Simulation summary

high quartz (SiO2), ε_biax = +0.8% in the (0001) plane by PBEsol => theoretical minimum direct band gap 5.741 eV [experiment: unstrained SiO2 (P42/mnm): optical gap = 8.75 eV (single crystal, 290 K, optical absorption threshold)]
cubic SnK2Cl6 (Fm-3m) by r²SCAN => theoretical minimum direct band gap 2.928 eV
TaO2F (P4/mmm) by WC => theoretical minimum direct band gap 2.475 eV [experiment: TaO2F (Pm-3m): optical gap = 4.1 eV (powder, diffuse reflectance)]
SnBa2O4 (I4/mmm), lattice parameters set to Ba2PbO4 values by WC => theoretical minimum direct band gap 2.590 eV
SnCu2S3 (Cc) by HSE06 (remark: doubtful: the step to a band edge, which was taken from another method's bands, may not hold here) => theoretical minimum direct band gap 0.571 eV
cubic AlLaO3 (Pm-3m) by GW (G0W0 from PBE) => theoretical minimum direct band gap 4.928 eV [experiment: AlLaO3 (R-3c): band gap = 5.6 eV (single crystal, optical measurement)]
InBNP (P-6m2) by HSE06@PBE => theoretical minimum direct band gap 1.538 eV
HfZrTi2Se8 (Pmm2) by r²SCAN => theoretical minimum direct band gap 0.467 eV
cubic ZrBaO3 (Pm-3m) by PBE0@PBE => theoretical minimum direct band gap 5.954 eV [experiment: smallest direct gap = 4.86 eV (cubic perovskite, UV-visible transmittance)]
Al4Ga3InN8 (Cm), ε_[001] = +1.5%, uniaxial by r²SCAN => theoretical minimum direct band gap 2.489 eV
cubic RbPbI3 (Pm-3m), on the lattice of CsPbI3 by GW (G0W0 from PBE) => theoretical minimum direct band gap 2.127 eV
Ca3GeS (Pnma) by HSE06 => theoretical minimum direct band gap 1.232 eV
wurtzite GaN (P63mc), -0.75% biaxial strain in the (0001) plane by GW (G0W0 from PBE) => theoretical minimum direct band gap 2.884 eV [experiment: unstrained GaN (P63mc): band gap = 3.3 eV (0 K, direct)]
ScGe2SbSe5 (P3m1) by GLLB-SC => theoretical minimum direct band gap 1.073 eV
ordered HfS0.5Se1.5, two-dimensional (2D) nanosheet, ε_biax = +3% in plane by PBEsol => theoretical minimum direct band gap 1.062 eV
BiLi6KO6 (R-3m) by revPBE+D3(BJ) => theoretical minimum direct band gap 1.632 eV